Sn2Si (P-3, #147) | r²SCAN | calculated energy gap 0.00 eV
Ca3Sn (Pm-3m, #221) | r²SCAN | volume 31.2 Å³ per atom
S (sulfur) (P3121, #152) | r²SCAN+rVV10 | crystal density 2.15 g/cc | cohesive energy of the solid 3.03 eV/atom; vs measured: S (Fddd): cohesive energy 66.1 kcal/mol (0 K); S (rhombic α, Fddd): density 2.07 g/cm³ (293 K)
ZnBe3WN4 (R3m, #160) | HSE06 | calculated energy gap 1.94 eV
MnIr4Ga (P-6m2), (0001) surface | r²SCAN | work function 4.79 eV
LaTa2NbN6 (P-1, #2) | r²SCAN | volume 14.1 Å³ per atom
tetragonal BaCoS2 | r²SCAN | crystal density 4.69 g/cc | cohesive energy of the solid 4.58 eV/atom | DOS(EF) 0.197 per eV per atom
LaSc2Ge3 (C2/m, #12) | r²SCAN | volume 21.7 Å³ per atom
FeRu (Pm-3m, #221), double counting: fixed, bands: pbesol, kelvin: 600 | PBEsol+DMFT at 600 K with a fixed double counting | proportion of states on the magnetic ions at the poorer edge of the DMFT band gap, defined as 0 if the gap is absent or set by a broad band 0.00 % | mean long-time local moment on iron in dynamical mean-field theory 2.41 μ_B
(010) W2Tc2H3 surface (Pbam, #55) | r²SCAN | work function 4.33 eV
CuFeO2 (cuprous ferrite) (I-4m2, #119) | r²SCAN+U | magnetic moment per atom 0.00 μ_B/atom; vs measured: CuFeO2 (delafossite, rhombohedral, R-3m): saturation moment per atom 1.25 μB (powder, in a saturating field, 8 K, pulsed-field magnetization)
MgCN2 (magnesium cyanamide) (R-3m, #166) | derived from diffusion Monte Carlo on cohesion (with LDA's fixed nodes) and from the RPA on formation and cohesion (on r²SCAN's orbitals) | RPA underestimation of the cohesive energy 0.22 eV/atom
Sc3Se7 (P1, #1) | the learned potential PET-MAD, at its own relaxed structure and not DFT's | mean atomic volume of the MLFF-optimized structure 25.40 Å³ per atom | MLIP formation energy (MLIP-relaxed structures) -1.331 eV/atom | MLIP energy above competing phases (MLIP-relaxed structures) 153 meV per atom
Ca3TiOS4 (Pnnm, #58) | r²SCAN | magnetic moment per atom 0.00 μ_B/atom
PdAuIn2 (Cmcm, #63) | r²SCAN+rVV10 | crystal density 11.71 g/cc | formation energy with respect to competing phases 45 meV per atom | cohesive energy of the solid 3.77 eV/atom | DOS(EF) 0.35 per eV per atom
V2Ni (P4/nmm, #129) | r²SCAN | crystal density 7.26 g/cc | cohesive energy of the solid 4.79 eV/atom | DOS(EF) 1.015 per eV per atom
CrRuO4 (C2/m, #12) | r²SCAN+U | magnetic moment per atom 0.06 μ_B/atom
HfGeAs2 (R-3m, #166) | r²SCAN+rVV10 | volume 20.4 Å³ per atom
(105) Cr3Mn2 surface (I4/mmm, #139) | r²SCAN+rVV10 | work function 4.81 eV
(111) FeCoSb surface (F-43m, #216) | r²SCAN | E_surf 1.47 J m⁻²
W2NiC2 (Imm2, #44) | r²SCAN | volume 10.8 Å³ per atom
Hg2CdTe2S (Cmc21, #36) | r²SCAN+rVV10 | crystal density 7.10 g/cc | formation energy with respect to competing phases 56 meV per atom | cohesive energy of the solid 2.13 eV/atom
La3MoO6 (P-1, #2) | r²SCAN | magnetic moment per atom 0.00 μ_B/atom
Zn3Mn5O8 (P63mc, #186) | r²SCAN+U | incompressibility 130 GPa
Sr2AlRuO6 (Fm-3m, #225) | r²SCAN | heat of formation -2.62 eV/atom
BaPd2Si2 (C2/c, #15), spin-unpolarized | r²SCAN | incompressibility 93 GPa
Cs2AuI (Fm-3m, #225), gap: G0W0, wavelength: 589, thickness: 500 | r²SCAN with independent particles and G0W0's gap, at 589 nm | refractive index n at 589 nm (below the direct band gap) 1.94 | refractive-index anisotropy Δn at 589 nm (when below the direct energy gap) 0.000
Y2TaTe5 (P-1, #2) | r²SCAN+rVV10 (remark: the magnetic order is undecided) | magnetic moment per atom 0.04 μ_B/atom
211 MAX phase chromium aluminum carbide | isotropic Eliashberg theory in PBEsol | Tc (isotropic Migdal–Eliashberg) 0.0 K
ScCrTe2 (P-3m1, #164) | r²SCAN | maximum local moment m_max 4.03 μ_B | magnetization 0.00 T | abs(P(EF)) 0.00 % | ferromagnetic stabilization energy relative to the lowest competing magnetic order -4 meV per magnetic atom
Ni2Ir2S5 (C2/c, #15) | r²SCAN+rVV10 | volume 15.8 Å³ per atom
Fe2Se3 (iron(III) selenide) (Pmmn, #59), (001) slab | r²SCAN | valence band maximum below the vacuum level 5.70 eV